{"compound": "AgIn3P2Se2", "space_group": "P-4m2, tetragonal", "method": "MACE-MPA-0 (machine-learned potential)", "VRH shear modulus G [GPa]": 17.37, "modulus of elasticity (Hill average) [GPa]": 46.77, "stiffness matrix element C11 [GPa]": 82.02, "stiffness matrix element C12 [GPa]": 27.26, "stiffness matrix element C13 [GPa]": 42.62, "stiffness matrix element C33 [GPa]": 66.92}
{"compound": "Cs3AgBr2", "space_group": "I4/mmm, tetragonal", "method": "DFT-HSE06", "calculated minimum direct band gap [eV]": 2.039}
{"compound": "MoAg2", "space_group": "R-3m", "method": "DFT-PBEsol", "Debye temperature Θ_D from the average sound velocity [K]": 238.6}
{"compound": "FeNiAl2", "space_group": "P4/mmm, tetragonal", "system": "on the lattice of FePdAl2", "method": "DFT-r2SCAN", "calculated VBM–CBM gap [eV]": 0.00}
{"compound": "Ta4AuC2P", "space_group": "P-6m2, hexagonal", "method": "PET-OMat-S (machine-learned potential)", "remark": "without LO-TO splitting", "ω_max(Γ) [cm^-1]": 650}
{"compound": "PtCu2Al", "space_group": "Pmm2, orthorhombic", "method": "optB88-vdW", "N(E) within ~0.2 eV of E_F [states/eV per atom]": 0.345, "average band velocity magnitude at E_F [10⁵ m/s]": 7.198}
{"compound": "MgCu2SnSe3Te", "space_group": "Cm, monoclinic", "method": "DFT-r2SCAN", "remark": "doubtful: the gap is so narrow that the bands may be inverted", "direction-averaged hole mass m_h (harmonic mean) [m_0]": 0.178}
{"compound": "ZrTa2GaC2", "space_group": "P63mc, hexagonal", "method": "MACE-MPA-0 (machine-learned potential)", "cell volume per atom [Å^3/atom]": 13.8}
{"compound": "Ta2NbWRu2", "space_group": "Cmmm, orthorhombic", "system": "-1.5% uniaxial strain along [001]", "method": "PET-OMAD-S (machine-learned potential)", "strain energy [meV atom⁻¹]": 2.605, "uniaxial tensile stress (negative in compression) [GPa]": -3.494}
{"compound": "W3Rh5", "space_group": "Amm2, orthorhombic", "method": "optB88-vdW", "remark": "doubtful: it includes the strain energy of another functional's geometry", "formation energy from the elements [eV per atom]": -0.20}
{"compound": "Cs2Hg3Hf2S8", "space_group": "P-1, triclinic", "method": "MACE-MPA-0 (machine-learned potential)", "formation energy from the elements [eV per atom]": -0.93}
{"compound": "NiAuIn2", "space_group": "P-3m1", "method": "DFT (LDA)", "N(E) within ~0.2 eV of E_F [states/eV per atom]": 0.425, "average band velocity magnitude at E_F [10⁵ m/s]": 8.471}
{"compound": "InAlPAs", "space_group": "Pmm2, orthorhombic", "method": "LAK", "calculated VBM–CBM gap [eV]": 1.76}
{"compound": "AgHf2Ti", "space_group": "P4/mmm, tetragonal", "method": "DFT-PBEsol", "cell volume per atom [Å^3/atom]": 18.9}
{"compound": "Nb6Cd3Ag", "space_group": "Amm2", "method": "PET-MAD-S 1.6 (machine-learned potential)", "VRH shear modulus G [GPa]": 42.44, "modulus of elasticity (Hill average) [GPa]": 113.8, "maximum zone-centre vibrational frequency of the computational cell [cm^-1]": 216.9, "VRH Poisson's ratio": 0.341, "polycrystalline longitudinal elastic wave velocity v_l [km s⁻¹]": 4.450, "aggregate shear-wave velocity V_S [km s⁻¹]": 2.186}
{"compound": "FrCsAg2Te2", "space_group": "P-3m1, trigonal", "method": "r²SCANh", "cell volume per atom [Å^3/atom]": 38.3}
{"compound": "BaCoF6", "space_group": "R-3m, rhombohedral", "method": "r²SCAN+rVV10", "magnetic moment [μB/atom]": 0.62}
{"compound": "TiAuGa", "space_group": "F-43m, cubic", "system": "-1.2% biaxial strain in the (001) plane", "method": "MACE-MPA-0 (machine-learned potential)", "strain energy [meV atom⁻¹]": 1.058, "mean in-plane stress σ_∥ (positive = tensile) [GPa]": -0.716}
{"compound": "Be3CdSe2Te2", "space_group": "Fmm2, orthorhombic", "method": "MACE-MPA-0 (machine-learned potential)", "cell volume per atom [Å^3/atom]": 23.0}
{"compound": "AgScSe2", "space_group": "R-3m, rhombohedral", "method": "rMS-RPBEl", "calculated minimum direct band gap [eV]": 1.783}
{"compound": "HgSc2Se4", "space_group": "P-42m, tetragonal", "method": "DFT-PBEsol", "remark": "doubtful", "mean high-frequency relative permittivity": 7.700, "orientationally averaged refractive index in the long-wavelength limit": 2.775}
{"compound": "BeMgSn2P4", "space_group": "I-42m, tetragonal", "system": "on the lattice of BeMgSn2As4", "method": "DFT-HSE06", "calculated VBM–CBM gap [eV]": 1.18}
{"compound": "nickel subsulfide (Ni3S2)", "space_group": "R32, rhombohedral", "method": "WC", "N(E) within ~0.2 eV of E_F [states/eV per atom]": 0.393}
{"compound": "LiHg2TlSe4", "space_group": "I-42m", "method": "optB88-vdW", "VRH shear modulus G [GPa]": 10.22, "modulus of elasticity (Hill average) [GPa]": 27.94, "stiffness matrix element C11 [GPa]": 40.36, "stiffness matrix element C12 [GPa]": 31.93, "stiffness matrix element C13 [GPa]": 31.31, "stiffness matrix element C33 [GPa]": 45.27}
{"compound": "Cs2SnClBr5", "space_group": "I4mm, tetragonal", "method": "PET-OMAD-S+D3(BJ) (machine-learned potential)", "remark": "without LO-TO splitting", "ω_max(Γ) [cm^-1]": 273}
{"compound": "iron diboride (FeB2)", "space_group": "Pnma, orthorhombic", "system": "at 20 GPa", "method": "DFT-PBEsol", "remark": "without LO-TO splitting", "ω_max(Γ) [cm^-1]": 1000}
{"compound": "SnGe7Si4", "space_group": "P1", "system": "+1.6% biaxial strain in the (001) plane, other dimensions held", "method": "DFT-PBEsol", "strain energy [meV atom⁻¹]": 6.382, "mean in-plane stress σ_∥ (positive = tensile) [GPa]": 2.666}
{"compound": "trigonal barium disilicide", "space_group": "P-3m1, trigonal", "method": "DFT-PBEsol", "remark": "without LO-TO splitting", "ω_max(Γ) [cm^-1]": 418, "experimental value": "BaSi2 (orthorhombic, Pnma): highest zone-centre phonon 486 cm⁻¹ (film, Raman microscopy)"}
{"compound": "MgZn3S4", "space_group": "Amm2", "method": "SevenNet-0 (machine-learned potential)", "cell volume per atom [Å^3/atom]": 20.9}
{"compound": "CdAgBi", "space_group": "P63mc, hexagonal", "system": "on the lattice of SrAgBi", "method": "mBEEF", "N(E) within ~0.2 eV of E_F [states/eV per atom]": 0.239}
{"compound": "CdHgZn2TeSe3", "space_group": "Cm, monoclinic", "method": "DFT-PBEsol", "aggregate shear-wave velocity V_S [km s⁻¹]": 1.747, "Debye temperature Θ_D from the average sound velocity [K]": 195.4}
{"compound": "beta-gallium oxide", "system": "-1.5% biaxial strain in the (001) plane", "method": "HSEsol", "calculated minimum direct band gap [eV]": 4.224, "experimental value": "unstrained Ga2O3 (β, C2/m): smallest direct gap 4.9 eV (ARPES)"}